{"formula": "ZrWSi", "case": "(001) film, about 8 Å thick (on the ordered crystal's own axes)", "xc": "MS1", "work function [eV]": 4.10}
{"formula": "Ag2SiAs2", "sg": "I-42d", "case": "(110) surface plane, film thickness 9.6 Å", "xc": "HSE06", "theoretical band gap [eV]": 1.57}
{"formula": "CoPtSe4", "case": "Va_{Co}^{0} in a sheet, periodic cell with 36 atoms", "xc": "GGA-PBEsol", "density of states within about 0.4 eV of the Fermi level [states/eV per atom]": 0.485}
{"formula": "MgY2N", "sg": "P63/mmc", "case": "neutral Mg vacancy, 32-atom cell", "xc": "r2SCAN-L", "density of states within about 0.4 eV of the Fermi level [states/eV per atom]": 0.851}
{"formula": "MgSiPAs", "sg": "Cc", "case": "(010) surface plane, film thickness 8.3 Å", "xc": "r²SCAN", "ionization potential [eV]": 5.38}
{"formula": "Fe3Co3Ni", "sg": "I4mm", "case": "(110) surface plane, film thickness 3.5 Å", "xc": "r²SCAN", "work function [eV]": 4.49}
{"formula": "TaCuGe2", "sg": "P4/nmm", "case": "Ge_{Cu}^{0}, periodic cell with 32 atoms", "xc": "SG4", "density of states within about 0.4 eV of the Fermi level [states/eV per atom]": 0.357}
{"formula": "MoPd5", "sg": "Cmmm", "case": "(010) surface plane, film thickness 5.8 Å", "xc": "r2SCAN+SOC", "theoretical band gap [eV]": 0.00}
{"formula": "GaTe (gallium(II) telluride)", "sg": "R-3m", "case": "two-dimensional structure, 1 monolayer", "xc": "HISS", "theoretical band gap [eV]": 2.39, "observed": "GaTe (C2/m): band gap = 1.67 eV (nanostructure, 4 layers, room-temperature photoluminescence peak)"}
{"formula": "Ti4VGe3", "sg": "I4/mcm", "case": "(101) surface plane, film thickness 8.8 Å", "xc": "r²SCAN", "work function [eV]": 3.84}
{"formula": "hcp ruthenium metal", "sg": "P6_3/mmc", "case": "(10-11) surface plane, film thickness 4.1 Å", "xc": "r²SCAN", "surface energy [J/m2]": 2.96}
{"formula": "CsNiBr3 (cesium nickel tribromide)", "sg": "P6_3/mmc", "case": "(11-20) surface plane, film thickness 7.4 Å", "xc": "GGA-PBEsol", "ionization potential [eV]": 5.11}
{"formula": "YAu4Sn", "sg": "P4/mmm", "case": "Va_{Sn}^{0}, relative to the pure elements, supercell of 24 atoms", "xc": "HSE06", "remark": "doubtful: it includes the strain energy of another functional's geometry", "formation energy [eV]": 1.00}
{"formula": "HfW3N2", "sg": "P4mm", "xc": "HSE12", "elastic constant C33 [GPa]": 564.7, "elastic constant C44 [GPa]": 153.3, "Poisson's ratio (Hill average)": 0.269}
{"formula": "Nb2C (niobium subcarbide)", "sg": "P-3m1", "case": "Ru_{Nb}, 1 in every 18 substituted", "xc": "r²SCAN", "substitution energy [eV]": 1.31}
{"formula": "Au3Cu", "sg": "Pm-3m", "case": "Ag_{Au}, 1 in every 24 substituted", "xc": "r2SCAN+D3(BJ)-ATM+SOC", "density of states within about 0.4 eV of the Fermi level [states/eV per atom]": 0.294}